{"compound": "Bi2Ge3O9", "space_group": "P63/m, No. 176", "method": "HSEsol", "calculated electronic band gap [eV]": 4.56}
{"compound": "Ca3Ga2O12SiSn2", "space_group": "I41/acd, No. 142", "method": "HSE06 hybrid DFT", "calculated electronic band gap [eV]": 4.87}
{"compound": "AsBeGeP", "space_group": "Cc, No. 9", "method": "r2SCAN+rVV10", "calculated electronic band gap [eV]": 0.93}
{"compound": "O5PaTa", "space_group": "Pbcm, No. 57", "method": "r2SCAN meta-GGA", "calculated electronic band gap [eV]": 2.91}
{"compound": "As5K2NdO15", "space_group": "Cc, No. 9", "method": "DD-r2SCANH", "remark": "4f levels left out", "calculated electronic band gap [eV]": 7.34}
{"compound": "MgCdSn2P4", "space_group": "I-4", "method": "r2SCAN meta-GGA", "calculated electronic band gap [eV]": 1.32}
{"compound": "Bi2WO6", "space_group": "Pca21", "method": "DFT (PBEsol)", "calculated electronic band gap [eV]": 2.03}
{"compound": "ferroelectric Bi2O9SrTa2", "method": "HSE06 hybrid DFT", "calculated electronic band gap [eV]": 3.79, "experiment": "band gap = 3.94 eV (photoconductivity)"}
{"compound": "Al2Se4Zn", "space_group": "Fd-3m, No. 227", "method": "HSE06 hybrid DFT", "calculated electronic band gap [eV]": 2.50, "experiment": "Al2Se4Zn (I-4): band gap = 3.52 eV (13 K, optical energy gap)"}
{"compound": "AsB2P", "space_group": "I-42d, No. 122", "method": "r2SCAN+rVV10", "calculated electronic band gap [eV]": 1.33}
{"compound": "Ca2O8Sn3", "space_group": "C2/m, No. 12", "method": "DD-r2SCANH with spin-orbit coupling", "calculated electronic band gap [eV]": 5.77}
{"compound": "AgTbTe2", "space_group": "P-421m, No. 113", "method": "r2SCANh", "remark": "4f levels left out", "calculated electronic band gap [eV]": 1.58}
{"compound": "GaP3O9", "space_group": "Cc", "method": "HSE06 hybrid DFT", "calculated electronic band gap [eV]": 7.26}
{"compound": "As3In5S3", "space_group": "Pmm2, No. 25", "method": "HSE06 hybrid DFT", "calculated electronic band gap [eV]": 1.00}
{"compound": "AsBePSi", "space_group": "Cc, No. 9", "method": "G0W0 with spin-orbit coupling", "calculated electronic band gap [eV]": 1.92}
{"compound": "Ca5Al2Bi6", "space_group": "Pbam", "method": "r2SCAN+rVV10", "calculated electronic band gap [eV]": 0.00}